First-principles data

InGaAl2N4 (P-42m) / HSE06 / computed energy band gap 3.12 eV
ordered Mg0.25Zn0.75O (P3m1, No. 156), ε_biax = -1.5% in the (10-10) plane, all other strains zero / rigid-ion Morse (force field) / E_strain 5.063 meV atom⁻¹ / direction-averaged in-plane stress σip (positive for tension) -4.759 GPa
InGaNAs (R3m) / MACE-MPA-0 (machine-learned potential) / atomic volume 19.5 Å³ per atom
Fe2AgCo (Cmmm), on the lattice of Fe2RhCo / PBEsol / DOS near EF (about ±0.2 eV) 0.700 states/eV per atom / spin polarization near the Fermi level -53.33 % / largest atomic spin magnetic moment 2.629 μ_B
ScTaO4 (Pnc2, No. 30), uniaxially strained by +0.8% along [001] / HSE06+D3(BJ) / computed energy band gap 5.23 eV
ordered Cd0.5Hg0.25Zn0.25S (P3m1, No. 156), uniaxially strained by -1% along [11-20] / SevenNet-l3i5 (machine-learned potential) / E_strain 0.333 meV atom⁻¹ / uniaxial stress σ (positive in tension) -0.427 GPa
Al, (001) plane strained biaxially by +1% / PBE / DOS near EF (about ±0.2 eV) 0.387 states/eV per atom / mean Fermi velocity ⟨vF⟩ 15.11 10⁵ m/s / direction-averaged in-plane stress σip (positive for tension) 1.784 GPa
Al3PAsSb (Imm2), on the lattice of Ga3PAsSb / PBE / orientationally averaged effective hole mass (harmonic average) 0.235 m0 / isotropic shear modulus μ (Hill approximation) 37.10 GPa / Hill-averaged Young's modulus 93.27 GPa / Poisson's ratio (Hill) 0.257 / aggregate compressional wave velocity VP 5.726 km s⁻¹
TaNbO5 (P2/m, No. 10), ε_biax = +2.25% in the (001) plane, all other strains zero / HSE06@PBE / computed direct band gap 4.439 eV
Ba2BiTaO6 (I4/m, No. 87) / PBE / orientationally averaged effective hole mass (harmonic average) 0.407 m0
ordered Mg0.2Zn0.8O (R3m, No. 160), (0001) plane strained biaxially by +0.5% / PBEsol / orientationally averaged effective hole mass (harmonic average) 0.539 m0 / E_strain 0.436 meV atom⁻¹ / direction-averaged in-plane stress σip (positive for tension) 1.235 GPa
BaPbS2 (R-3m) / SevenNet-0 (machine-learned potential) / atomic volume 30.3 Å³ per atom
ordered W0.25Mo0.75S2 (Pmm2, No. 25) / r²SCAN+D3(BJ)-ATM+SOC (remark: doubtful) / electron effective mass 0.72 m0
In7As3Sb4 (Cm, No. 8) / LDA / computed energy band gap 0.00 eV
MnP-type NiSi (Pnma, No. 62) / PBEsol / mass per unit volume 6.098 g/cm3 / average nearest-neighbor distance 2.265 angstrom / lattice parameter along the a axis 5.130 angstrom / unit cell dimension b 3.329 angstrom / unit cell dimension c 5.534 angstrom / mean Ni-site bond distance (CN = 6) 2.332 angstrom; vs measured: density 5.92 g/cm³, a = 5.173, b = 3.338, c = 5.605 Å (diffraction, on the paper's own axes)
HfSnS4 (P-3m1, No. 164), ε_biax = +2.4% in the (0001) plane, all other strains zero / GW (G₀W₀@PBE) / computed direct band gap 2.631 eV